With MS2, we obtain for CaC2-type LuC2 an E_form of -0.16 eV per atom. Experimentally, it has a formation enthalpy of -117 kJ/mol (298 K).
Calculations on monoclinic Li3NiCoMnO6 (C2) with BEEF-vdW yield an a-axis lattice constant of 5.034 angstrom, a unit-cell parameter b of 8.674 angstrom, a cell parameter along the c axis of 5.061 angstrom and a β of 109.52 °.
With optB88-vdW, we obtain for luberoite (Pt5Se4) an E_form of -0.30 eV per atom. As measured, it has a formation enthalpy of -58 kcal/mol (298 K).
With HSE, we obtain for rock-salt SrSe (Fm-3m) an average volume per atom of 30.9 Å³/atom. In experiments on it, the volume is 30.23 Å³/atom (diffraction).
With SCAN, we obtain for orthorhombic LiClO4 (Pnma) an a-axis lattice constant of 8.621 angstrom, a unit-cell parameter b of 6.742 angstrom and a cell parameter along the c axis of 4.801 angstrom. In experiments on LiClO4 (Pnma), a = 8.645, b = 6.851, c = 4.825 Å (173 K, diffraction, on the paper's own axes).
Calculations on cubic Eu (Im-3m) with BEEF-vdW yield a μ_spin(Eu) of 7.25 Bohr magnetons. As measured, Eu (bcc, Im-3m) has an ordered moment of 5.9 μB (for Eu, helicoidal structure).
With PBE+D3, we obtain for cuprostibite (Cu2Sb) an a-axis lattice constant of 3.944 angstrom and a cell parameter along the c axis of 6.067 angstrom. Experiment gives Cu2Sb (P4/nmm) a = 3.99, c = 6.09 Å (Cu2Sb type).
Calculations on TlTiO(PO4) (Pna21) with HSE06, corrected for spin-orbit coupling yield an E_form of -2.44 eV per atom.
With r²SCANh, we obtain for tetragonal TlInSe2 an a-axis lattice constant of 8.170 angstrom and a cell parameter along the c axis of 6.892 angstrom. Measurements on TlInSe2 (I4/mcm) find a = 8.075, c = 6.847 Å (diffraction).
Calculations on 3R-CuAlO2 with RPBE yield a static dielectric constant ε0 of 9.8. Experiment gives it a static permittivity of 5.5 (single crystal, along c, polarized infrared reflectance).
With BLYP, we obtain for tetragonal CeRhIn5 (P4/mmm) a bulk modulus B of 52 GPa. Measurements on it find a bulk modulus of 82.5 GPa (tetragonal HoCoGa5 type, single crystal, 300 K, resonant ultrasound spectroscopy).
With an optimally tuned hybrid, we obtain for A-type Pr2O3 (P-3m1) (on the r2SCAN structure) (remark: 4f levels left out) a computed smallest valence-to-conduction band separation at the same k-point of 6.09 eV.
With revPBE, we obtain for rock-salt VN (Fm-3m) an E_form of -0.82 eV per atom. Experiment gives it a formation enthalpy of -1.126 eV/atom (298 K).
Calculations on orthorhombic LaRhO3 (Pnma) (on the r2SCAN structure) with r²SCAN with independent particles and HSE06's gap, where absorption reaches 1 per μm yield a computed optical (excitonic) gap of 2.34 eV. Measurements on LaRhO3 (Pnma) find a band gap of 1.35 eV.
With BLYP, we obtain for tetragonal Na2MnGe2Se6 (I4/mcm) (remark: in its own antiferromagnetic order) a net magnetization of 0.00 Bohr magnetons per atom.
Calculations on X2-Y2SiO5 (C2/c) with GGA-PBEsol yield an E_form of -3.45 eV per atom. When Y2SiO5 (C2/c) is measured, the formation enthalpy is -2868 kJ/mol, or -3.716 eV/atom (high-temperature drop solution calorimetry).
With BEEF-vdW, we obtain for CdO (Fm-3m) a longitudinal sound speed of 4.85 km/s, a transverse speed of sound of 2.43 km/s and a θ_Debye of 338 K. In experiments on CdO (Fm-3m), the Debye temperature is 450 K.
Calculations on orthorhombic SrB4O7 (Pmn21) with r²SCAN yield an E_form of -2.81 eV per atom. Measurements on it find a formation enthalpy of -3332.6 kJ/mol (orthorhombic, 298 K).
Calculations on cubic LaTi2Al20 (Fd-3m) with BLYP yield a net magnetization of 0.00 Bohr magnetons per atom.
With PET-MAD (a learned potential that was trained on r²SCAN), at its own relaxed structure and not DFT's, we obtain for orthorhombic CsOH (Cmc21) an E_form of -1.40 eV per atom. As measured, CsOH (alpha) has a formation enthalpy of -416.73 kJ/mol (single crystal, 298.15 K, solution and hydrolysis calorimetry).
With BEEF-vdW, we obtain for orthorhombic Cs2Sb (Pnma) a computed smallest valence-to-conduction band separation at the same k-point of 0.21 eV.
Calculations on ScAlO3 perovskite (Pnma) with AM05 yield a bulk modulus B of 216 GPa. In experiments on ScAlO3 (Pnma), the bulk modulus is 218 GPa (orthorhombic perovskite, 298 K).
Calculations on orthorhombic Pb2(VO)3(SeO3)5 (Pnma) with HSE06, corrected for spin-orbit coupling yield a computed Eg of 3.95 eV. Experiment gives Pb2(VO)3(SeO3)5 (orthorhombic) a band gap of 3.14 eV.
With HSE, we obtain for orthorhombic Na2Ga2GeS6 (Fdd2) an average volume per atom of 24.1 Å³/atom. Measurements on it find a volume of 23.31 Å³/atom (293 K, diffraction).